CaCdF$_{4}$ in P4/mmm, +1.6% (100) biaxial strain, out-of-plane dimension fixed
functional: DFT-PBE
remark: without LO-TO splitting
highest zone-center phonon: 360 cm-1

Mg2PdZn in P4/mmm, -0.5% uniaxial strain along [001]
functional: revPBE
remark: without LO-TO splitting
highest zone-center phonon: 274 cm-1

BN in P-6m2
functional: r²SCAN+rVV10
remark: without LO-TO splitting
highest zone-center phonon: 1367 cm-1
experiment: BN (hexagonal, AA' stacking, P63/mmc): highest zone-centre phonon 1367 cm⁻¹ (infrared spectroscopy)

TlCuO in P4322
functional: DFT-PBEsol
remark: without LO-TO splitting
highest zone-center phonon: 657 cm-1

Te$_{8}$Se in C2
functional: DFT (LDA)
remark: without LO-TO splitting
highest zone-center phonon: 164 cm-1

ordered Zn$_{0.5}$Cd$_{0.5}$Te in P$\bar{4}$m2, under biaxial strain of +2.4% in the (001) plane
functional: DFT (LDA)
remark: without LO-TO splitting
highest zone-center phonon: 173 cm-1

Sr$_{3}$CdFe$_{2}$O$_{6}$ in C2/m
functional: PET-OMat-S (machine-learned potential)
remark: without LO-TO splitting
highest zone-center phonon: 528 cm-1

B2 CoFe, under biaxial strain of -3.6% in the (001) plane
functional: PET-OMat-S (machine-learned potential)
remark: without LO-TO splitting
highest zone-center phonon: 255 cm-1

La$_{2}$ScAlO$_{6}$ in P4/mmm
functional: DFT-PBE
remark: without LO-TO splitting
highest zone-center phonon: 721 cm-1

sulvanite copper niobium sulfide in P$\bar{4}$3m
functional: DFT (r2SCAN)
remark: without LO-TO splitting
highest zone-center phonon: 433 cm-1
experiment: highest zone-centre phonon 440 cm⁻¹ (infrared reflectivity)

ScGaN2 in R-3m, on the lattice of ScInN2
functional: DFT-PBEsol
remark: without LO-TO splitting
highest zone-center phonon: 526 cm-1

α-zirconium
functional: vdW-DF
remark: without LO-TO splitting
highest zone-center phonon: 152 cm-1

Ge2Si in I-4m2
functional: GFN1-xTB (tight binding)
remark: without LO-TO splitting
highest zone-center phonon: 325 cm-1

wurtzite GaAs in P63mc, +0.75% biaxial strain in the (0001) plane
functional: DFT-PBEsol
remark: without LO-TO splitting
highest zone-center phonon: 264 cm-1
experiment: GaAs (P63mc): highest zone-centre phonon 267 cm⁻¹ (nanostructure, Raman scattering at room temperature)

ordered Ge$_{0.75}$Si$_{0.25}$ in R3m, under biaxial strain of -0.75% in the (0001) plane
functional: DFT-PBEsol
remark: without LO-TO splitting
highest zone-center phonon: 398 cm-1

Hf$_{2}$TiC$_{3}$ in Immm
functional: PET-OMAD-S (machine-learned potential)
remark: without LO-TO splitting
highest zone-center phonon: 660 cm-1

Sr$_{2}$MgWO$_{6}$ (strontium magnesium tungstate) in I4/m
functional: DFT (LDA)
remark: without LO-TO splitting
highest zone-center phonon: 867 cm-1
experiment: highest zone-centre phonon 857 cm⁻¹ (powder, Raman)

In$_{2}$GaAlSb$_{4}$ in Pmm2
functional: DFT (LDA)
remark: without LO-TO splitting
highest zone-center phonon: 305 cm-1

AlIn$_{2}$N$_{3}$ in P$\bar{3}$m1
functional: PET-OMat-S+D3(BJ) (machine-learned potential)
remark: without LO-TO splitting
highest zone-center phonon: 604 cm-1

ordered WSe$_{1.5}$Te$_{0.5}$ in Imm2
functional: PET-OMat-S+D3(BJ) (machine-learned potential)
remark: without LO-TO splitting
highest zone-center phonon: 299 cm-1

ThRb2F6 in P-62m
functional: DFT (r2SCAN)
remark: without LO-TO splitting
highest zone-center phonon: 442 cm-1

Cd5S2Se2Te in I-4m2, -4.5% uniaxial strain along [001]
functional: Stillinger-Weber (force field)
remark: without LO-TO splitting
highest zone-center phonon: 380 cm-1

VTe$_{2}$ (vanadium(IV) telluride), 2D slab, keeping the TaTe$_{2}$ lattice
functional: DFT-PBE
remark: without LO-TO splitting
highest zone-center phonon: 265 cm-1

BaAl$_{2}$SnO$_{6}$ in R32
functional: SevenNet-0 (machine-learned potential)
remark: without LO-TO splitting
highest zone-center phonon: 723 cm-1

ReSSe in P-6m2
functional: PBE+D3(BJ)
remark: without LO-TO splitting
highest zone-center phonon: 342 cm-1

SnO (tin(II) oxide) in Pmn2$_{1}$, under biaxial strain of -3% in the (010) plane
functional: rVV10
remark: without LO-TO splitting
highest zone-center phonon: 453 cm-1

MnP-type NiSi in Pnma, +3% biaxial strain in the (001) plane
functional: DFT-PBE
remark: without LO-TO splitting
highest zone-center phonon: 371 cm-1
experiment: NiSi (Pnma): highest zone-centre phonon 398 cm⁻¹ (film, Raman scattering at room temperature)

RbCuVN$_{2}$ in P$\bar{4}$m2
functional: SevenNet-0 (machine-learned potential)
remark: without LO-TO splitting
highest zone-center phonon: 376 cm-1

CrMoC$_{2}$ in P4/mmm
functional: PET-OMat-S (machine-learned potential)
remark: without LO-TO splitting
highest zone-center phonon: 558 cm-1

ordered Ge$_{0.25}$Si$_{0.75}$O$_{2}$ in Cmmm, +1.6% (001) biaxial strain, out-of-plane dimension fixed
functional: DFT-PBEsol
remark: without LO-TO splitting
highest zone-center phonon: 861 cm-1

Ga$_{4}$SbP$_{3}$As$_{2}$ in Cm
functional: PET-OMAD-S (machine-learned potential)
remark: without LO-TO splitting
highest zone-center phonon: 366 cm-1

Ba2TiMnO6 in Fm-3m
functional: SevenNet-l3i5 (machine-learned potential)
remark: not the ground state; without LO-TO splitting
highest zone-center phonon: 612 cm-1